With r²SCAN+D3(BJ), we obtain for monoclinic tetrathiafulvalene (C6H4S4) (external pressure of 2 GPa) a lattice constant a of 7.073 Å, a lattice constant b of 3.703 Å, a lattice constant c of 13.23 Å, a density of 1.994 g/cm³, a mean distance to the nearest neighbour of 1.304 Å and a shortest distance from C to its first shell of neighbours of 1.078 Å. In experiments on C6H4S4 (P21/c), a = 7.352, b = 4.018, c = 13.901 Å (single crystal, 290 K, single-crystal X-ray diffraction, on the paper's own axes).

Calculations on Ce2Ir3PdSi4 [P-4m2] (at 5 GPa) with PBEsol yield a lattice constant a of 4.091 Å, a lattice constant c of 9.796 Å, a density of 10.90 g/cm³, a mean distance to the nearest neighbour of 2.524 Å, a shortest distance from Si to its first shell of neighbours of 2.348 Å and a longest distance from Si to its first shell of neighbours of 2.429 Å.

Calculations on C3H6S [P21/c] (at 3 GPa) with rVV10 yield a lattice constant a of 9.359 Å, a lattice constant c of 9.621 Å, a density of 1.488 g/cm³, a mean distance to the nearest neighbour of 1.152 Å, a shortest distance from C to its first shell of neighbours of 1.095 Å and a longest distance from C to its first shell of neighbours of 1.104 Å.

With r²SCAN+D3(BJ), we obtain for Ta2HfS2Se4 [P3m1] a lattice constant a of 3.470 Å, a lattice constant c of 19.61 Å, a density of 7.474 g/cm³, a mean distance to the nearest neighbour of 2.579 Å, a shortest distance from Hf to its first shell of neighbours of 2.540 Å and a longest distance from Hf to its first shell of neighbours of 2.541 Å.